First-principles data

formula  space group  case  experiment  functional  remark  result
BaAuSn  Pnma  -  -  HSE06  -  density of states N(E) averaged over approximately E<sub>F</sub> ± 0.4 eV 0.490 states/eV per atom
BTe  Fmm2  -  -  r²SCAN+rVV10  doubtful  harmonic average of the effective mass of holes over crystal directions 0.273 m_0
HfCSi2O8  P3  -  -  MACE-MPA-0 (machine-learned potential)  without LO-TO splitting  highest optical phonon frequency at Γ 1215 cm^-1
TiTaCo<sub>6</sub>  Fm-3m  -  -  PBEsol  -  formation energy from the elements -0.28 eV atom⁻¹
CuHg<sub>2</sub>AlSe<sub>4</sub>  Cm  -  -  PET-OMAD-S (machine-learned potential)  -  arithmetic mean of the Voigt and Reuss shear moduli 17.63 GPa; Young's modulus (Voigt–Reuss–Hill average) 47.49 GPa; Poisson's ratio ν<sub>H</sub> in the Hill approximation 0.347; v<sub>L</sub> (polycrystal) 3.332 km/s; isotropic aggregate V<sub>S</sub> 1.613 km/s; elastic-constant Debye temperature T<sub>D</sub> 185.2 K
Lu<sub>2</sub>Fe<sub>17</sub>  R-3m  -  Lu2Fe17 (P63/mmc): saturation moment per atom = 1.78 μB  PBEsol  -  net spin moment 1.60 Bohr magnetons per atom
C<sub>2</sub>H<sub>4</sub>N<sub>4</sub>  P2<sub>1</sub>/c  at 1.5 GPa  C2H4N4 (P21/c) at ambient pressure: volume = 10.23 Å³/atom (200 K, diffraction)  r²SCAN+rVV10  -  average volume per atom 9.3 Å³/atom
NaFeAlH<sub>6</sub>  P312  under biaxial strain of +1.5% in the (0001) plane  -  r2SCAN  -  elastic strain energy 2.091 meV/atom; half-trace of the in-plane stress tensor (compression negative) 2.647 GPa
Mn<sub>5</sub>PdCo<sub>6</sub>  Cmmm  -  -  PBEsol  -  net spin moment 1.72 Bohr magnetons per atom
CaLaSe2  P4/mmm  +1.5% biaxial strain in the (001) plane, other dimensions held  -  r²SCAN+SOC  -  density of states N(E) averaged over approximately E<sub>F</sub> ± 0.2 eV 0.366 states/eV per atom; mean Fermi speed 6.710 10⁵ m/s; elastic strain energy 6.227 meV/atom; half-trace of the in-plane stress tensor (compression negative) 2.306 GPa
CeTeF  P4/nmm  -  -  vdW-DF2  -  density of states N(E) averaged over approximately E<sub>F</sub> ± 0.2 eV 1.854 states/eV per atom; degree of spin polarisation around E<sub>F</sub> 100 %; largest on-site spin moment 1.005 μ_B
BeHg<sub>3</sub>SeTe<sub>3</sub>  Amm2  -  -  TASK  -  median energy of optical transitions 3.609 eV
TiAg  Pm-3m  -  TiAg (P4/mmm): volume = 17.17 Å³/atom (diffraction)  PBEsol  -  average volume per atom 16.9 Å³/atom
ordered Hf<sub>0.75</sub>Zr<sub>0.25</sub>Se<sub>1.75</sub>Te<sub>0.25</sub>  P3m1  -  -  HSE06  -  density of states N(E) averaged over approximately E<sub>F</sub> ± 0.4 eV 0.118 states/eV per atom
C5H4N2O2  P21/m  at 3 GPa  -  HISS  -  conduction-band effective mass 2.34 m_0
Mg<sub>3</sub>S<sub>2</sub>Se  Cm  -  -  r2SCAN  -  formation energy from the elements -1.59 eV atom⁻¹
Na<sub>2</sub>TlBr<sub>3</sub>  Immm  -  -  LDA  doubtful: it includes the strain energy of another functional's geometry  formation energy from the elements -1.49 eV atom⁻¹
LaCdIn<sub>5</sub>  P4/mmm  -  -  HSE06  doubtful  density of states N(E) averaged over approximately E<sub>F</sub> ± 0.2 eV 0.267 states/eV per atom; elastic constant C<sub>33</sub> 73.26 GPa
Cd4ZnSTe4  R3m  -  -  PET-OMAD-S (machine-learned potential)  without LO-TO splitting  highest optical phonon frequency at Γ 269 cm^-1
ordered Fe<sub>3</sub>Ga<sub>0.5</sub>In<sub>0.5</sub>  P4/mmm  -  -  PBEsol  -  softest optical mode frequency at q = 0 (negative if unstable) 120.2 cm^-1
CaInAsSe  R3m  -  -  r2SCAN  -  calculated density 4.022 g cm⁻³; average nearest-neighbor distance 2.706 Å; lattice constant a 4.411 Å; cell parameter along the c axis 22.69 Å; mean Ca-site bond distance (CN = 4) 2.819 Å
Ti4RuCu3  Pmm2  -  -  PET-OMat-S (machine-learned potential)  -  average volume per atom 14.6 Å³/atom
MnFePtNi  Pmmm  at 3 GPa  -  MACE-MPA-0 (machine-learned potential)  -  average volume per atom 12.9 Å³/atom
Be8Ta3Ti  Fmmm  -  -  r2SCAN  -  average volume per atom 11.4 Å³/atom
Mn2Pt5Co  P3m1  +1.5% biaxial strain in the (0001) plane  -  MS0  -  net spin moment 1.33 Bohr magnetons per atom
LaY<sub>2</sub>Co<sub>4</sub>Pb<sub>2</sub>  C2/m  constrained to the LaY<sub>2</sub>Co<sub>4</sub>Ga<sub>2</sub> lattice  -  r2SCAN  -  net spin moment 0.41 Bohr magnetons per atom
Ga5P2As3  I-4m2  -  GaAs0.6P0.4 (alloy, F-43m): band gap = 1.91 eV (300 K)  PBEsol  -  calculated band gap E<sub>g</sub> 0.91 eV
PtAu4Ag4  I4/mmm  -  -  r2SCAN  -  density of states N(E) averaged over approximately E<sub>F</sub> ± 0.2 eV 0.266 states/eV per atom
C7H8O2Te  P-1  -  -  r²SCAN+D3(BJ)-ATM  -  harmonic average of the effective mass of holes over crystal directions 2.197 m_0
AuTaF6  R-3  -  -  rSCAN  doubtful: it includes the strain energy of another functional's geometry  formation energy from the elements -2.70 eV atom⁻¹
CsCl-type VRu  -  initial structure: P4/mmm  -  PET-OMat-S (machine-learned potential)  -  compression modulus 227 GPa
Sn2H2Cl4  P21/c  -  -  LDA  -  formation energy from the elements -0.80 eV atom⁻¹